| crystal | symmetry | theory | remark | result | experiment |
|---|---|---|---|---|---|
| GaAlBP₃ | P3m1, trigonal | r²SCAN | - | atomic volume 17.5 Å³/atom | - |
| intermetallic GdNiGa₂Al₂ | Cmcm, orthorhombic | PBE+U | - | a 4.084 Å; b 15.47 Å; unit-cell parameter c 6.679 Å | - |
| wurtzite indium antimonide | P6₃mc, hexagonal | PBE | without LO-TO splitting | highest-frequency Γ mode without LO–TO splitting 166 cm-1 | InSb (F-43m): highest zone-centre phonon 179.5 cm⁻¹ (300 K, THz-TDS and far-FTIR reflectivity) |
| HfTiSi₂O₈ | Immm, orthorhombic | PET-OMAD-S (machine-learned potential) | - | lowest optical-branch frequency at the BZ center (negative for an imaginary mode) 73.71 cm-1 | - |